First-principles data

Compound & Space group & Case & Method & Remark & Result & expt. \\
\hline
ordered Ba0.5Sr0.5TiO3 & R3m, No. 160 & +1% (0001) biaxial strain & PBEsol+SOC & - & volume 12.4 A^3/atom & - \\
Sr2NbTiO6 & P4/mmm, No. 123 & +1.5% (001) biaxial strain & r2SCAN & - & DOS near E_F (about ±0.2 eV) 0.212 states/eV per atom; strain-induced change in total energy 7.104 meV atom⁻¹; mean in-plane stress (negative in compression) 5.750 GPa & - \\
RbNbO3 & Pm & on the lattice of KNbO3 & PBE & doubtful: the cells may differ in a second way, such as a distortion that only some of them made, so their differences needn't come from the stated change & calculated band gap E_g 1.60 eV & - \\
Ta2Mo2O11 & R-3m, No. 166 & under 2 GPa & PBE+D3(BJ) & - & volume strain ε_V -5.104 % & - \\
AlGeN2 & P6_3/mmc, No. 194 & constrained to the GaGeN2 lattice & PBEsol & - & DOS near E_F (about ±0.2 eV) 0.388 states/eV per atom & - \\
ordered Ba0.5Ca0.5TiO3 & I-42m, No. 121 & +1.2% (100) biaxial strain & PBEsol & - & volume 12.1 A^3/atom & - \\
CdHgAsCl & P3m1 & at 1.5 GPa & PBE & - & DOS near E_F (about ±0.2 eV) 0.166 states/eV per atom & - \\
Li2CdGe & Fm-3m & - & PBEsol & doubtful & Fermi velocity averaged over the Fermi surface 8.801 10⁵ m/s & - \\
wurtzite BP & P63mc & - & GW (G₀W₀@PBE) & - & calculated E_g^dir 3.613 eV & BP (F-43m): smallest direct gap = 4.25 eV (film, photo- and electroreflectance) \\
SrPbHf2O6 & P4/mmm, No. 123 & constrained to the SrPbTi2O6 lattice & optB88-vdW & doubtful & electron band mass 0.84 mₑ & - \\
GeSi2O6 & C2, No. 5 & -0.8% (100) biaxial strain & PBEsol & - & volume 12.9 A^3/atom & - \\
CsBrF6 (cesium hexafluorobromate(V)) & R-3, No. 148 & -2.25% [0001] uniaxial strain, lateral dimensions fixed & PBEsol & - & calculated band gap E_g 4.09 eV & - \\
YPd3Ge & P4mm, No. 99 & +2% (001) biaxial strain & PET-MAD-S 1.6 (machine-learned potential) & - & strain-induced change in total energy 5.360 meV atom⁻¹; mean in-plane stress (negative in compression) 2.264 GPa & - \\
Hf3Ti4N7 & Immm, No. 71 & - & vdW-DF2 & doubtful: it includes the strain energy of another functional's geometry & formation energy per atom -1.85 eV/atom & - \\
BiAlO3 & P6_3/mmc, No. 194 & constrained to the YAlO3 lattice & LDA & - & calculated E_g^dir 1.341 eV & - \\
Na2CoGaO4 & P-3m1 & - & SevenNet-0 (machine-learned potential) & - & G_Hill 40.44 GPa; VRH-averaged elastic modulus E 105.0 GPa; elastic modulus C11 159.8 GPa; elastic modulus C12 83.44 GPa; elastic modulus C13 28.73 GPa; elastic modulus C33 184.1 GPa & - \\
CuAu-I ordered In0.5Ga0.5As & P-4m2, No. 115 & - & PBEsol & doubtful: the run may have ended in a false, metastable or unconverged electronic or spin state & isotropic aggregate V_P 4.311 km s⁻¹; v_t (polycrystal) 2.348 km s⁻¹; Debye temperature Θ_D from the average sound velocity 265.3 K & - \\
ordered Ga0.6Al0.4As & I-4m2, No. 119 & - & PBE & - & softest optical mode frequency at q = 0 (negative if unstable) 61.10 cm^-1 & - \\
MgSnGe2Sb4 & Cm, No. 8 & under uniaxial strain of +3% in the [010] direction & LDA & - & volume 25.5 A^3/atom & - \\
LiFeF3 & Cmc2_1, No. 36 & - & LDA & - & maximum distance from F to its first-shell neighbors 2.062 angstrom & - \\
TaWMoP3 & Amm2 & +1.2% uniaxial strain along [100] & PET-MAD-S 1.6 (machine-learned potential) & - & volume 14.9 A^3/atom & - \\
B1 yttrium(III) nitride & - & - & PET-OMat-S (machine-learned potential) & - & isotropic aggregate V_P 7.336 km s⁻¹; v_t (polycrystal) 4.526 km s⁻¹; Debye temperature Θ_D from the average sound velocity 606.2 K & - \\
gamma-calcium orthosilicate & - & -3% (001) biaxial strain & PBEsol & - & volume 13.1 A^3/atom & unstrained Ca2SiO4 (Pnma): volume = 13.72 Å³/atom (diffraction) \\
theta-tantalum(III) nitride & P-6m2, No. 187 & - & AM05 & - & bulk modulus 366 GPa & bulk modulus = 369 GPa (powder, synchrotron XRD in a diamond anvil cell to 41 GPa) \\
ordered In0.5Al0.5P0.5As0.5 & Pmm2, No. 25 & -4.5% (001) biaxial strain & PBEsol & - & calculated band gap E_g 0.66 eV & - \\
ordered GaAs0.25P0.75 & Amm2, No. 38 & - & SevenNet-l3i5 (machine-learned potential) & without LO-TO splitting & highest-frequency Γ mode without LO–TO splitting 340 cm^-1 & - \\
ordered Hf0.5Ti0.5C & R-3m, No. 166 & - & PBEsol & - & ρλ along the c-axis 22.20 10⁻¹⁶ Ω m² & - \\
Sn7Ge3Si2 & P3m1, No. 156 & -2.4% [1-100] uniaxial strain, lateral dimensions fixed & GFN1-xTB (tight binding) & - & strain-induced change in total energy 4.404 meV atom⁻¹; uniaxial stress (tension positive) -1.983 GPa & - \\
CaB2PtO6 & R-3 & +1% biaxial strain in the (10-10) plane & SCAN & - & volume 10.7 A^3/atom & - \\
NbW2Mo & C2/m, No. 12 & C2/m site ordering, fraction of unlike pairs = 67% & PET-OMAD-S (machine-learned potential) & - & v_t (polycrystal) 2.534 km s⁻¹; Debye temperature Θ_D from the average sound velocity 336.1 K & - \\
Sr2HgB2O6 & R-3m, No. 166 & - & r2SCAN & - & formation energy per atom -2.48 eV/atom & - \\
B3P2As & I-4m2, No. 119 & under uniaxial strain of -1% in the [100] direction & r2SCAN & - & volume 12.2 A^3/atom & - \\